Compound	Symmetry	System	Method	Result	lab value
SnGeSe$_4$	P$\bar{4}$2c	-	HSE06	calculated minimum vertical band gap 1.229 eV	-
IrNaCs$_2$Cl$_6$	Fm$\bar{3}$m	under uniaxial strain of +1.6% in the [110] direction, other dimensions fixed	r2SCAN+D3(BJ)	calculated minimum vertical band gap 1.931 eV	-
AlIn$_3$As$_2$Sb$_2$	Pmm2	-	evGW0@r2SCAN	calculated minimum vertical band gap 0.563 eV	-
InGeTe$_3$	P$\bar{3}$1m	-	mTASK	calculated minimum vertical band gap 1.008 eV	-
hexagonal delafossite CuYO$_2$	-	-	HSE06	calculated minimum vertical band gap 4.092 eV	-
tetragonal BaO$_2$	I4/mmm	-1.5% [110] uniaxial strain	HSE06	calculated minimum vertical band gap 3.814 eV; strain energy E$_s$ 1.559 meV atom⁻¹; uniaxial tensile stress (negative in compression) -2.039 GPa	-
delta-GaSe	P6$_3$mc	+1% [1$\bar{1}$00] uniaxial strain	r2SCAN0	calculated minimum vertical band gap 2.638 eV	GaSe (P63mc): band gap = 2.3 eV (film, 3 layers, 77 K, scanning tunnelling spectroscopy)
rock-salt ScN	-	+4.5% [111] uniaxial strain	HSE06	calculated minimum vertical band gap 1.867 eV; strain energy E$_s$ 30.93 meV atom⁻¹; uniaxial tensile stress (negative in compression) 19.56 GPa	unstrained ScN (rock-salt, Fm-3m): smallest direct gap = 2.1 eV